Benchmark for Li2BeSiO4 (Pc)

Density: calculated: r2SCAN+rVV10 2.74 g/cm³; PBE 2.63 g/cm³; r2SCAN 2.72 g/cm³; HSE06 2.72 g/cm³; PBEsol 2.695 g/cm³ | measured: 2.69 g/cm³ (liberite, from X-ray cell)
Volume: calculated: optB88-vdW 9.037 Å³/atom; HSE06 8.79 Å³/atom; r2SCAN 8.78 Å³/atom; the RPA on the volume (on PBEsol's orbitals) 8.84 Å³/atom; PBE+D3(BJ) 8.825 Å³/atom; r2SCAN+rVV10 8.71 Å³/atom; PBE 9.07 Å³/atom; PBEsol 8.827 Å³/atom; CHGNet 0.3.0+D3(BJ) (machine-learned potential) 8.753 Å³/atom; MACE-MPA-0 (machine-learned potential) 9.204 Å³/atom | measured: 8.88 Å³/atom (diffraction)